{"compound": "FrK2I2Cl", "space_group": "Cm", "method": "TM", "E_f [eV per atom]": -1.78}
{"compound": "tetragonal Ga2Te3", "space_group": "I41md", "system": "(001) plane strained biaxially by -1.5%", "method": "GGA-PBEsol", "cell volume per atom [Å^3/atom]": 33.6}
{"compound": "tetragonal AlCdPt2In2", "space_group": "P-4m2", "method": "GGA-PBEsol", "lowest Γ-point phonon frequency excluding acoustic modes (imaginary reported as negative) [cm-1]": 69.79}
{"compound": "Lu4N2Te2Se", "space_group": "C2/m", "method": "r²SCAN", "E_f [eV per atom]": -1.84}
{"compound": "rhombohedral NiGeF6", "space_group": "R-3", "method": "MACE-MPA-0 (machine-learned potential)", "lowest Γ-point phonon frequency excluding acoustic modes (imaginary reported as negative) [cm-1]": 135.6}
{"compound": "rhombohedral BiInSe2", "space_group": "R-3m", "method": "LDA", "remark": "doubtful: it includes the strain energy of another functional's geometry", "E_f [eV per atom]": -0.37}
{"compound": "CuScS2", "space_group": "I-42d", "system": "+1.12% shear strain between [001] and [110]", "experimental value": "unstrained CuScS2 (P3m1): smallest direct gap = 2.3 eV (optical absorption)", "method": "DD-PBE0", "calculated minimum direct energy gap [eV]": 2.288}
{"compound": "trigonal ZrSnPtS6", "space_group": "P3m1", "system": "+2.25% [11-20]/[1-100] shear strain", "method": "r2SCAN+D3(BJ)", "lowest Γ-point phonon frequency excluding acoustic modes (imaginary reported as negative) [cm-1]": 24.28}
{"compound": "tetragonal Mg2HgBe2S5", "space_group": "I-4m2", "system": "at a pressure of 1.5 GPa", "method": "GGA-PBEsol", "cell volume per atom [Å^3/atom]": 18.9}
{"compound": "Ge3As4", "space_group": "P-43m", "method": "TPSS", "remark": "doubtful: it includes the strain energy of another functional's geometry", "E_f [eV per atom]": -0.01}
{"compound": "alpha-MgH2", "space_group": "P42/mnm", "system": "at a pressure of 4.5 GPa", "method": "HSE", "calculated band gap [eV]": 4.98}
{"compound": "cubic MgNiAgIn", "space_group": "F-43m", "method": "GGA-PBEsol", "cell volume per atom [Å^3/atom]": 16.2}
{"compound": "2H-WS2", "space_group": "P63/mmc", "system": "at 6 GPa", "experimental value": "WS2 (2H, P63/mmc) at ambient pressure: a = 3.154 Å; WS2 (P63/mmc) at ambient pressure: density = 7.6 g/cm³", "method": "r2SCAN+D3(BJ)", "length of lattice vector a [Å]": 3.125, "unit cell dimension c [Å]": 11.72, "mass density [g/cm3]": 8.310, "mean nearest-neighbor separation [Å]": 2.388, "minimum distance from W to its nearest neighbors [Å]": 2.388, "maximum first-shell bond length around tungsten [Å]": 2.388}
{"compound": "Cu4Pt", "space_group": "C2/m", "method": "r²SCAN", "E_f [eV per atom]": -0.11}
{"compound": "cubic InLaYAl", "space_group": "F-43m", "method": "SCAN", "near-Fermi-level density of states (DOS, window half-width ≈ 0.2 eV) [states/eV per atom]": 0.444, "⟨vF⟩ [10⁵ m/s]": 4.910}
{"compound": "LuIn2AuO6", "space_group": "P-1", "method": "HSE", "cell volume per atom [Å^3/atom]": 12.8}